Simulation summary

At the PBEsol level, Ba3Lu4O9 (R3) (remark: without LO-TO splitting) shows a highest phonon wavenumber at q = 0 (without LO–TO splitting) of 671 cm^-1.

At the PET-OMAD-S (machine-learned potential) level, SnSiS2Se2 (C2) (remark: without LO-TO splitting) shows a highest phonon wavenumber at q = 0 (without LO–TO splitting) of 518 cm^-1.

According to HSE03, Li2HfP2 (P-3m1) (remark: without LO-TO splitting) has a highest phonon wavenumber at q = 0 (without LO–TO splitting) of 431 cm^-1.

According to r2SCAN, Au2HgGeS2Te2 (C2) (remark: without LO-TO splitting) has a highest phonon wavenumber at q = 0 (without LO–TO splitting) of 348 cm^-1.

At the BEEF-vdW level, LiVTe2 (P63/mmc) (+1% biaxial strain in the (0001) plane) (remark: doubtful: the result may have an error that comes from the set-up or the analysis; without LO-TO splitting) shows a highest phonon wavenumber at q = 0 (without LO–TO splitting) of 283 cm^-1.

At the PET-OMAD-S (machine-learned potential) level, MgPb4S5 (R3m) (remark: without LO-TO splitting) shows a highest phonon wavenumber at q = 0 (without LO–TO splitting) of 335 cm^-1.

According to PET-OMAD-S (machine-learned potential), B2PBi (R3m) (remark: without LO-TO splitting) has a highest phonon wavenumber at q = 0 (without LO–TO splitting) of 759 cm^-1.

According to HSE06, SrHgIn2Ge (I4mm) (-2.4% biaxial strain in the (110) plane, other dimensions held) (remark: without LO-TO splitting) has a highest phonon wavenumber at q = 0 (without LO–TO splitting) of 204 cm^-1.

According to PBEsol, Rh3Cd2Sb (P-3m1) (on the lattice of Rh3Zn2Sb) (remark: without LO-TO splitting) has a highest phonon wavenumber at q = 0 (without LO–TO splitting) of 255 cm^-1.

According to PBEsol, Ga3SbNAs3 (Pmm2) (remark: without LO-TO splitting) has a highest phonon wavenumber at q = 0 (without LO–TO splitting) of 400 cm^-1.

According to PBEsol, epsilon-Mn4N (at 12 GPa) (remark: without LO-TO splitting) has a highest phonon wavenumber at q = 0 (without LO–TO splitting) of 707 cm^-1.

At the PET-MAD-S 1.6 (machine-learned potential) level, Cd2GeSiBi4 (I-4) (remark: without LO-TO splitting) shows a highest phonon wavenumber at q = 0 (without LO–TO splitting) of 286 cm^-1.

At the PBEsol level, CsO (Cmce) (remark: without LO-TO splitting) shows a highest phonon wavenumber at q = 0 (without LO–TO splitting) of 839 cm^-1. Measurements on CsO (Immm) find a highest zone-centre phonon of 742.5 cm⁻¹ (powder, Raman).

According to HSE06, NbNi5 (F-43m) (at 2 GPa) (remark: without LO-TO splitting) has a highest phonon wavenumber at q = 0 (without LO–TO splitting) of 458 cm^-1.

According to PBEsol, Cu2IrZn (P4/mmm) (remark: without LO-TO splitting) has a highest phonon wavenumber at q = 0 (without LO–TO splitting) of 244 cm^-1.

At the PBEsol level, AuGeAs2 (C2/m) (remark: without LO-TO splitting) shows a highest phonon wavenumber at q = 0 (without LO–TO splitting) of 226 cm^-1.